With M05, we obtain for BaB2O3F2 in P31m (on the lattice of PbB2O3F2) a theoretical band gap of 10.9 eV. With rev-vdW-DF2, we obtain for ZrSnPt2Se8 in Pm an energy per atom referenced to the P2/m atomic arrangement of -26.31 meV/atom. With mTASK, we obtain for LuPt2Ni in P4/mmm a theoretical band gap of 0.0 eV. With SCAN, we obtain for Al4B3P3As4 in R3m (uniaxial strain ∥ [0001]: +1.5%) a theoretical direct gap Eg,dir of 0.862 eV. Calculations on Ba5AgZn4 in P4/mmm with hybrid DFT (HSE06) yield a bulk modulus B of 20 GPa. With DFT (r2SCAN), we obtain for MgYNO in Pca21 (at the lattice parameters of MgLaNO) a VRH shear modulus G of 36.29 GPa, a VRH Young's modulus of 88.32 GPa, a ν_VRH of 0.217, a longitudinal sound velocity vl (polycrystalline) of 5.141 km s⁻¹ and a polycrystalline transverse sound velocity of 3.091 km s⁻¹. With DFT (PBEsol), we obtain for Y3AlO6 in R3 (at 12 GPa) a wavenumber of the lowest-lying optical phonon at the Brillouin zone centre (negative if imaginary) of 161.3 cm^-1, an average high-frequency dielectric constant of 4.297, a direction-averaged n(0) of 2.073 and a ne − no of -0.072. With DFT (PBEsol), we obtain for BaIn2 in P6/mmm (remark: without LO-TO splitting) a highest Γ-point phonon frequency of 144 cm^-1. Calculations on Gd2B3C2 in Cmmm (uniaxial strain ∥ [001]: +1.5%) with r2SCAN-L yield a near-Fermi-level density of states (DOS, window half-width ≈ 0.2 eV) of 0.302 states/eV per atom, a spin polarization near EF of -0.24 % and a maximum spin magnetic moment on a single atom of 6.782 μB. Calculations on Ti2CoAl3 in R-3m with v2-sregTM yield a theoretical band gap of 0.0 eV. Calculations on LaFCl2 in R3m (uniaxial strain ∥ [1-100]: +1.5%) with rev-vdW-DF2 (remark: doubtful: two programs disagree under rev-vdW-DF2) yield a theoretical direct gap Eg,dir of 4.465 eV. Calculations on barium yttrium niobate in Fm-3m with DFT (PBEsol) (remark: without LO-TO splitting) yield a highest Γ-point phonon frequency of 805 cm^-1. When Ba2YNbO6 (Fm-3m) is measured, the highest zone-centre phonon is 806 cm⁻¹ (powder, Raman). With hybrid DFT (HSE06), we obtain for barium aluminum oxide in P6322 (-2.4% equibiaxial strain in (0001)) a CBM effective mass of 0.45 mₑ. Calculations on TiAlN2 in Cm with hybrid DFT (HSE06) yield a near-Fermi-level density of states (DOS, window half-width ≈ 0.4 eV) of 0.185 states/eV per atom. Calculations on La2NiSnO6 in P4/mmm (under 4.5 GPa) with LAK yield a net magnetization of 0.2 μB/atom. With PBEsol0, we obtain for NaBaAgHfS4 in P-42c a theoretical direct gap Eg,dir of 3.258 eV and a 50th-percentile optical transition energy of 7.454 eV.